Simulation summary

PBE predicts that Li$_{2}$Se (Fm-3m) (lattice fixed to that of Li$_{2}$S) has a calculated VBM–CBM gap of 2.78 eV.
PBEsol predicts that RuSe$_{2}$ (Pnnm) has a ρ$_{calc}$ of 7.977 g/cc, an average nearest-neighbour interatomic distance of 2.440 angstrom, a unit cell dimension a of 4.846 angstrom, a cell length b of 5.939 angstrom, a c of 3.747 angstrom and a mean bond length between the Ru site and its 6 nearest neighbours of 2.451 angstrom. Experiment gives RuSe2 (pyrite, Pa-3) a density of 8.25 g/cm³.
PET-MAD-S 1.6 (machine-learned potential) gives CaCu5-type LaCu5 (P6/mmm) a formation energy from the elements of -0.16 eV atom⁻¹. As measured, it has a formation enthalpy of -75.7 kJ/mol (298 K).
PBE0 gives vacancy-ordered double perovskite Cs$_{2}$TiCl$_{6}$ (+1.6% isotropic strain within the (001) plane) a calculated smallest direct gap of 4.344 eV.
PBEsol predicts that L12 Pd$_{3}$Sn has a calculated VBM–CBM gap of 0.00 eV.
PBEsol predicts that ZnSe (-1% isotropic strain within the (001) plane) has a Voigt–Reuss–Hill shear modulus of 28.66 GPa, a modulus of elasticity (Hill average) of 75.45 GPa, an elastic strain energy of 1.394 meV atom⁻¹, an average of the two in-plane principal stresses (tension taken as positive) of -0.864 GPa and a ν$_{H}$ of 0.316. When unstrained ZnSe (F-43m) is measured, the shear modulus is 29 GPa (polycrystal, 298 K), the Young's modulus is 66 GPa (single crystal) and the Poisson's ratio is 0.28 (polycrystal, CVD).
PBEsol gives tetragonal LaVO4 (I41/amd) a volume per atom of 14.9 Å³/atom. When LaVO4 (P21/c) is measured, the volume is 13.91 Å³/atom (diffraction).
PET-MAD-S 1.6 (machine-learned potential) gives ordered Hg$_{0.5}$Zn$_{0.5}$S (P3m1) a second-order elastic constant C$_{44}$ of 17.30 GPa, a ν$_{H}$ of 0.354, a polycrystalline longitudinal sound velocity of 3.853 km/s, a S-wave velocity of the polycrystalline material of 1.832 km/s and a Debye temperature from elastic constants of 216.9 K.
PET-OMat-S (machine-learned potential) predicts that zinc-blende ZnS (F-43m) (+3% biaxial strain in the (001) plane) has an elastic strain energy of 9.695 meV atom⁻¹ and an average of the two in-plane principal stresses (tension taken as positive) of 2.474 GPa.
PBEsol predicts that B$_{2}$NP (P-4m2) has a formation energy from the elements of -0.46 eV atom⁻¹.
PET-OMAD-S (machine-learned potential) gives AgMo$_{3}$ (P4/mmm) a second-order elastic constant C$_{44}$ of 86.28 GPa, a ν$_{H}$ of 0.371, a polycrystalline longitudinal sound velocity of 5.124 km/s, a S-wave velocity of the polycrystalline material of 2.323 km/s and a Debye temperature from elastic constants of 311.1 K.
GLLB-SC predicts that Ca$_{3}$Ga$_{3}$SnGe$_{2}$H$_{3}$ (R3) has a m$_{h}$* (harmonic average over directions) of 0.109 m_e.